crystal; symmetry; system; theory; remark; result; observed
Cs2O; -; sheet; DFT (PBE); -; electron affinity 1.1 eV; -
SrC2N2Te2; C2/c, No. 15; -; DFT (r2SCAN); doubtful; electron effective mass 1.05 m_e; -
Sr2TiSnO6; P4/mmm, No. 123; constrained to the Ba2TiSnO6 lattice; PBEsol+U; -; calculated smallest direct gap 2.453 eV; -
CoPd3Ge2Si2; Pm, No. 6; -; DFT (r2SCAN); -; "shortest distance from Si to its first shell of neighbours 2.317 Å; longest distance from Si to its first shell of neighbours 2.713 Å"; -
Sc3YIn2Ga3N9; P31m, No. 157; uniaxial strain ε = -3% along [1-100]; DFT (PBEsol); doubtful; hole mass (harmonic mean over directions) 0.636 m_e; -
FePtNi6; P4/mmm, No. 123; +1% (110) biaxial strain, out-of-plane dimension fixed; EAM (force field); -; "energy relative to the unstrained cell 2.883 meV/atom; mean in-plane stress, positive in tension 4.015 GPa"; -
ilmenite-type lithium niobate; -; -; GW (G0W0@PBE); -; calculated band gap 5.7 eV; LiNbO3 (R3c): band gap 3.97 eV (optical absorption edge)
vanadium dioxide(R); -; -; DFT (PBEsol); -; magnetic moment 0.3 μB/atom; -
CaB6 (calcium hexaboride); Pm-3m, No. 221; constrained to the LaB6 lattice; DFT (PBEsol); -; calculated band gap 0.0 eV; unstrained CaB6 (Pm-3m): band gap 1.0 eV
KNaFeF4; Amm2; -; PBE0; doubtful: the run may have ended in a false, metastable or unconverged electronic or spin state; largest spin moment on one atom 3.389 μB; -
WCrO6; Pm, No. 6; -; LDA+U; -; calculated band gap 1.8 eV; -
WMoN2; Pnnm, No. 58; -; DFT (PBE); -; volume 10 Å³/atom; -
HfSnSe4; Cmmm, No. 65; -; PET-OMat-S (machine-learned potential); -; formation energy -0.7 eV/atom; -
HfSiO4; C2/m; -; DFT (PBEsol); -; volume 12 Å³/atom; HfSiO4 (I41/amd): volume 10.73 Å³/atom (diffraction)
ThRu2Ge2; I4/mmm, No. 139; -; AM05; -; volume 18 Å³/atom; -
AgInSn; P3m1, No. 156; -; SevenNet-l3i5 (machine-learned potential); -; bulk modulus 50 GPa; -
Hf2SnGeO8; Cmmm, No. 65; -; DFT (LDA); -; hole mass (harmonic mean over directions) 1.724 m_e; -
Zn2SSe; P3m1, No. 156; at 2 GPa; DFT (PBEsol); -; static dielectric constant 9; -
Sr2HfSiO6; P4/mmm; at 5 GPa; PET-OMat-S (machine-learned potential); -; volume 12 Å³/atom; -
Mg3HfSn2O9; P4/mmm, No. 123; -; DFT (PBEsol); -; electron effective mass 0.24 m_e; -
LiSbSeTe; P3m1; -; SevenNet-l3i5 (machine-learned potential); -; formation energy -0.5 eV/atom; -
Ga2Al2PAs3; P-4m2, No. 115; (001) biaxial strain, ε = -0.5%; r2SCAN+D3(BJ)-ATM; -; hole mass (harmonic mean over directions) 0.232 m_e; -
CoNi3Si4; R3; +1% biaxial strain in the (0001) plane; DFT (PBEsol); -; density of states within about 0.2 eV of the Fermi level 0.313 states/eV per atom; -
MgZnF4; Cmmm, No. 65; uniaxial strain ε = +1.6% along [010]; DFT (LDA); -; calculated smallest direct gap 4.875 eV; -
PbSrTi2O6; P4/mmm, No. 123; -; DFT (PBE); -; "lattice constant a 3.955 Å; lattice constant c 7.916 Å; density 6.526 g/cm³; mean distance to the nearest neighbour 2.136 Å; shortest distance from Pb to its first shell of neighbours 2.796 Å; longest distance from Pb to its first shell of neighbours 2.826 Å"; -
ZrSiC2; P6_3mc, No. 186; -; SevenNet-l3i5+D3(BJ) (machine-learned potential); doubtful: the cell is unstable against strain in DFT; "elastic constant C44 17.04 GPa; Poisson's ratio (Hill average) 0.362; longitudinal speed of sound in a polycrystal 6.579 km/s; transverse speed of sound in a polycrystal 3.060 km/s; elastic Debye temperature 430.9 K"; -
Pb2ZrTiO6; R3m; -; DFT (PBE); -; energy relative to the Pmm2 structure 5.22 meV/atom; -
RuCoSi2; P2_1, No. 4; +2.4% shear deformation between [010] and [100]; DFT (PBEsol); -; magnetic moment 0.2 μB/atom; -
NaLiNb2O6; R3; -1% biaxial strain in the (0001) plane; DFT (PBE); -; electron effective mass 1.23 m_e; -
HfTi3Si2Ge2; Pm, No. 6; -; revPBE; -; density of states within about 0.2 eV of the Fermi level 0.310 states/eV per atom; -
WTaSe3Te; P3m1, No. 156; (0001) biaxial strain, ε = -2.4%; rev-vdW-DF2; -; "density of states within about 0.2 eV of the Fermi level 0.494 states/eV per atom; energy relative to the unstrained cell 16.75 meV/atom; mean in-plane stress, positive in tension -5.002 GPa"; -
NaCl-type zinc telluride; -; -; DFT (PBE); -; "density of states within about 0.2 eV of the Fermi level 0.493 states/eV per atom; mean Fermi velocity 6.653 10⁵ m/s"; -